Computed values

Compound; Symmetry; expt.; Functional; Random phase approximation (RPA) bulk modulus B [GPa]
orthorhombic Hf2Si; Pnma; -; the RPA on the bulk modulus (on r2SCAN's orbitals); 140
orthorhombic BiCa2O4; Pbam; -; the RPA on the bulk modulus (on r2SCAN's orbitals); 108
orthorhombic Bi2SiO5; Cmc21; Bi2SiO5 (monoclinic ferroelectric, Cc): bulk modulus = 69 GPa (300 K, high-pressure synchrotron powder XRD); the RPA on the bulk modulus (on r2SCAN's orbitals); 80
hexagonal Os6ReMo; P-6m2; -; the RPA on the bulk modulus (on r2SCAN's orbitals); 398
tetragonal Th5CdTe4; P4/mmm; -; the RPA on the bulk modulus (on r2SCAN's orbitals); 88
rhombohedral Th2AsS; R-3m; -; the RPA on the bulk modulus (on r2SCAN's orbitals); 122
orthorhombic SnAg2Te3; Immm; -; the RPA on the bulk modulus (on r2SCAN's orbitals); 62
cubic Sn3PbTe4; Pm-3m; -; the RPA on the bulk modulus (on r2SCAN's orbitals); 47
Ti4N5; I4/m; -; the RPA on the bulk modulus (on r2SCAN's orbitals); 245
calcium ferrite-type Al2CaO4; -; -; the RPA on the bulk modulus (on r2SCAN's orbitals); 205
trigonal Ge3N4; P31c; bulk modulus = 178 GPa (α); the RPA on the bulk modulus (on r2SCAN's orbitals); 188
rock-salt TiN; -; bulk modulus = 277 GPa; the RPA on the bulk modulus (on r2SCAN's orbitals); 284
rock-salt LiBr; Fm-3m; bulk modulus = 23.8 GPa (NaCl structure, 298 K, adiabatic); the RPA on the bulk modulus (on r2SCAN's orbitals); 30
orthorhombic InOF; Fddd; -; the RPA on the bulk modulus (on r2SCAN's orbitals); 162
Heusler GaTaNi2; -; -; the RPA on the bulk modulus (on r2SCAN's orbitals); 201
wurtzite AlN; P63mc; bulk modulus = 208 GPa (wurtzite); the RPA on the bulk modulus (on r2SCAN's orbitals); 206